Relaxed structures from a DFT study of Sb on Ce's site in CeO2 (Fm-3m)

They can include metastable forms and reference structures, such as a clean host or a free molecule. Learned potentials proposed many of the starting structures, and made any amorphous part.

A periodic cell (Ce19O40Sb, charge +1), relaxed in r2SCAN with forces of up to 0.27 eV/Å left:
60
Lattice="-2.7188 5.4377 8.1565 8.1565 5.4377 2.7188 -8.1565 5.4377 -2.7188" pbc="T T T"
Sb -8.073 5.527 -2.637
O -6.8 6.816 -1.375
O -4.171 4.084 -1.339
O -4.077 6.814 -1.337
Ce -2.743 2.752 -0.043
Ce 0.01 5.439 0.012
Ce -5.415 5.473 0.02
Ce -2.688 8.179 0.074
O 1.13 9.694 1.136
O -1.338 3.954 1.346
O -4.072 4.114 1.411
O 1.422 4.122 1.382
O -1.346 6.692 1.389
O -6.782 6.786 1.35
O -4.065 6.827 1.36
O 4.038 6.796 1.361
O 1.354 6.884 1.362
O -4.121 9.557 1.356
O -1.489 9.352 1.552
Ce 0.033 2.734 2.723
Ce -2.712 5.426 2.74
Ce 2.738 5.476 2.731
Ce -5.424 8.167 2.725
Ce -2.727 10.832 2.741
Ce -0.041 8.129 2.752
O 6.956 6.549 3.861
O -9.347 9.35 3.939
O -1.355 4.1 4.03
O -4.062 6.78 4.045
O 1.378 9.497 3.994
O -1.357 12.26 3.998
O 1.35 4.06 4.086
O 1.402 6.778 4.096
O 4.159 6.841 4.095
O -4.058 9.505 4.087
O -6.73 9.556 4.094
O -4.105 12.222 4.088
O -1.34 6.818 4.159
O -1.346 9.541 4.159
Ce 0.016 5.391 5.435
Ce -2.761 8.172 5.45
Ce 2.729 8.164 5.45
Ce -5.445 10.923 5.444
Ce 0.016 10.851 5.432
Ce -2.656 13.597 5.438
O -4.209 7.008 6.685
O 1.283 6.839 6.807
O -1.355 9.398 6.836
O 1.376 9.552 6.767
O -4.104 9.661 6.804
O -1.357 12.129 6.774
O 1.369 12.262 6.793
O -4.068 12.401 6.812
O 4.084 9.501 6.919
O -1.577 6.549 6.954
Ce 0.003 13.588 8.106
Ce 0.043 8.194 8.185
Ce 2.744 10.949 8.173
O 1.488 9.518 9.504
O 4.375 9.838 9.819
